NbCo2CdP3 in Pm by r2SCAN+rVV10 (remark: the magnetic order is undecided) => net magnetic moment μ 0.04 Bohr magnetons per atom
Ga2TaTe5 in P21/m by r2SCAN+rVV10 => net magnetic moment μ 0.00 Bohr magnetons per atom
InNbO3 in P21/c by r2SCAN => net magnetic moment μ 0.00 Bohr magnetons per atom
TiAuP in P21/m by r2SCAN+rVV10 => net magnetic moment μ 0.00 Bohr magnetons per atom
LiMgPdSn-type MnFeCoSi by r2SCAN => net magnetic moment μ 1.00 Bohr magnetons per atom [observed: saturation moment per atom = 0.925 μB (quaternary Heusler, Y-type (LiMgPdSn))]
Nb7B2 in I4/mmm by r2SCAN => net magnetic moment μ 0.00 Bohr magnetons per atom
yttrium orthoborate (YBO3) in Pm-3m by r2SCAN => net magnetic moment μ 0.00 Bohr magnetons per atom
Cu4WO5 in Pma2 by r2SCAN => net magnetic moment μ 0.00 Bohr magnetons per atom
Bi2S6O21 in P-1 by r2SCAN+rVV10 => net magnetic moment μ 0.00 Bohr magnetons per atom
Mg4VO5 in C2/m by r2SCAN+U => net magnetic moment μ 0.00 Bohr magnetons per atom
VAu5BeSb3 in Cm by r2SCAN+rVV10 => net magnetic moment μ 0.00 Bohr magnetons per atom
Li4Nb4WMo4B27 in P31m by r2SCAN => net magnetic moment μ 0.00 Bohr magnetons per atom
Nd2PtGe2 in I41/amd by r2SCAN (remark: 4f moments left out) => net magnetic moment μ 0.00 Bohr magnetons per atom
LaPtNbO6 in P-1 by HSE06 => net magnetic moment μ 0.00 Bohr magnetons per atom
As7Te7Cl6F in R3 by r2SCAN+rVV10 => net magnetic moment μ 0.00 Bohr magnetons per atom
Ba2Hf7O16 in R-3 by r2SCAN => net magnetic moment μ 0.00 Bohr magnetons per atom